First-principles data

## Fr2 I6 U1 in Fm$\bar{3}$m
r2SCAN+U shifted to the HSE06 gap results
589 nm absorption coefficient due to k-conserving transitions: 0.00 per μm
theoretical maximum power conversion efficiency of a 0.5 μm thick solar cell from direct absorption: 7.2 %

## monoclinic silver bromide Ag$_{5}$Br$_{6}$ in C2/m
r2SCAN+rVV10 results
average Bader volume of Ag: 18.9 Å^3
average Bader volume of Br: 29.2 Å^3

## tetragonal SrCoCmO$_{4}$ in I4mm
r2SCAN+U results
conduction-band effective mass parallel to the ab plane: 0.54 m_e

## cubic ruthenium rhodium copper germanide RuRhCuGe in F$\bar{4}$3m
r²SCAN results
atomic volume: 13.0 A^3/atom

## tetragonal LaIr$_{2}$GeSi in I4mm
r²SCAN results
remark: metallic, and in good metals electrons carry most of the heat
κ$_{el}$ at 300 K from the Wiedemann–Franz relation: 43 W/mK
B/G: 1.51
longitudinal wave speed c$_{L}$: 4.96 km s⁻¹
shear wave velocity: 2.94 km s⁻¹
v$_{m}$: 3.25 km s⁻¹
Debye temperature: 369 K
minimum lattice thermal conductivity κ$_{min}$: 0.87 W/mK

## tetragonal intermetallic WNi$_{3}$Zn$_{2}$ in P4/mmm
r²SCAN results
DOS at the Fermi level (SOC included): 0.49 per eV per atom
E$_{coh}$ with spin-orbit coupling: 4.18 eV per atom

## orthorhombic intermetallic RhPdPtSn in Pmmm
r²SCAN results
bare intraband plasma frequency ħω_p: 3.94 eV
minimum unscreened plasma energy over polarizations: 3.72 eV
lowest volume plasmon energy E$_{p}$: 21.93 eV
localized surface plasmon resonance quality factor −ε$_{1}$/ε$_{2}$ at 633 nm: 0.11
solar-weighted absorptance of an optically thick sample: 38 %
luminous transmittance T$_{lum}$ for a 10 nm thin film: 17 %

## YMg2Ag2 in P-3m1
r²SCAN results
ħω_p: 4.84 eV
r.m.s. Fermi speed: 6.26 ×10⁵ m/s
resistivity–mean free path product (ρλ): 14.5 ×10⁻¹⁶ Ω m²
plasma frequency along the direction where it is lowest: 4.22 eV
ω$_{p}$,max: 5.89 eV
resistivity–mean free path product along the best axis: 10.2 ×10⁻¹⁶ Ω m²

## hexagonal ordered Ti$_{3}$Ga$_{0.5}$Al$_{0.5}$ in P$\bar{6}$m2
r²SCAN results
remark: metallic, and in good metals electrons carry most of the heat
B/G: 1.90
longitudinal wave speed c$_{L}$: 6.40 km s⁻¹
shear wave velocity: 3.56 km s⁻¹
v$_{m}$: 3.96 km s⁻¹
Debye temperature: 465 K
minimum lattice thermal conductivity κ$_{min}$: 1.2 W/mK
lab value: Ti3Ga0.5Al0.5 (alloy, P63/mmc): Debye temperature 465 K (calorimetric, specific heat)

## tetragonal intermetallic LaCoGa$_{3}$ in I4mm
r²SCAN results
5d orbital population per La atom (occupied states): 2.2
DOS-weighted average of E − E$_{F}$ over occupied La 5d states: -2.36 eV
4f orbital population per La atom (occupied states): 0.2
DOS-weighted average of E − E$_{F}$ over occupied La 4f states: -1.43 eV
3d orbital population per Co atom (occupied states): 7.8
DOS-weighted average of E − E$_{F}$ over occupied Co 3d states: -1.79 eV

## AgSbSe2 in Pnma
r2SCAN+rVV10 results
mean energy of the filled selenium 4p states measured from the valence band edge: -2.72 eV

## rhombohedral strontium mercury oxide SrHgO$_{2}$ in R$\bar{3}$m
r2SCAN + SOC results
SOC-induced valence-band spin splitting: 0.00 meV
spin-splitting parameter α of the valence band: 0.00 eV Å
conduction-band spin splitting Δ$_{c}$: 0.00 meV
CB spin-splitting coefficient α: 0.00 eV Å

## monoclinic yttrium vanadium oxide Y$_{2}$VO$_{5}$ in C2/c
r2SCAN+U results
V$_{zz}$(V): 5.15 ×10²¹ V/m²
(V$_{xx}$ − V$_{yy}$)/V$_{zz}$ at the V site: 0.93
modulus of the vanadium nuclear quadrupole coupling e²Qq/h: 6.47 MHz
highest pure quadrupole resonance frequency of vanadium: 1.26 MHz

## Sr2InWO6 in P21/c
r2SCAN+U results
N$_{v}$ at 300 K: 1.6e+20 cm⁻³
energy separation to the next valence band of the same spin: 0.05 eV
absolute energy difference between the majority- and minority-spin VBMs: 2.47 eV

## MnTcO4Br in C2/m
r2SCAN+U results
electron DOS effective mass: 6.8 m_e
N$_{c}$ at 300 K: 4.4e+20 cm⁻³
energy separation to the next conduction band of the same spin: 0.01 eV
m$_{h}$*: 9.2 m_e
hole density-of-states effective mass: 8.6 m_e
N$_{v}$ at 300 K: 6.3e+20 cm⁻³

## Cu2TeCl2 in P-1
r2SCAN+rVV10 results
atomic volume: 21.2 A^3/atom